DFT results

Q: What does r2SCAN meta-GGA give for NdRh6Sb4 (P-6m2)?
A: The theoretical density is 10.29 g/cm3, the decomposition energy ΔE$_d$ (compound minus competing phases) is -8 meV atom⁻¹ and the electronic density of states at the Fermi level N(E$_F$) is 0.52 per eV per atom.

Task: estimate the r2SCAN+rVV10 result for a (211) slab of B2 ScPt.
Answer: surface energy γ 1.66 J m⁻²

Experimentally, Y2Mn2O7 (Fd-3m) has a highest zone-centre phonon of 591 cm⁻¹ (powder, Raman).
Task: estimate the r2SCAN meta-GGA result for pyrochlore Y$_2$Mn$_2$O$_7$ (remark: without LO-TO splitting).
Answer: highest optical phonon frequency at Γ 712 cm^-1

Q: What does r2SCAN+rVV10 give for Nb$_2$NiS$_5$ (Cmcm, #63)?
A: The volume is 19.7 Å3/atom.

Q: What does the study of a defect in HSE06 (with r2SCAN's lattice and size correction) give for a N interstitial defect (N$_\text{i}$) in monoclinic ZrO$_2$ (P2$_1$/c, #14)?
A: The E$_C$ − E$_D$ (HSE06) is 2.70 eV, the E$_A$ − E$_{VBM}$ of the defect (HSE06) is 2.55 eV and the HSE06 energy separation between the deepest defect level and the nearest band edge is 2.55 eV.

Task: estimate the PBE0 result for CuMg$_8$Al$_{15}$O$_{32}$ (R$\bar{3}$m, #166) (remark: the magnetic order is undecided).
Answer: magnetic moment per atom 0.04 μB/atom

Q: What does r2SCAN meta-GGA give for a (001) slab of ZrTaC (C2/m, #12)?
A: The work function Φ is 3.90 eV.

Q: What does r2SCAN meta-GGA give for Pd$_6$Ag$_5$Sb (Immm, #71)?
A: The elastic shear modulus is 37 GPa and the elastic modulus (E) is 100 GPa.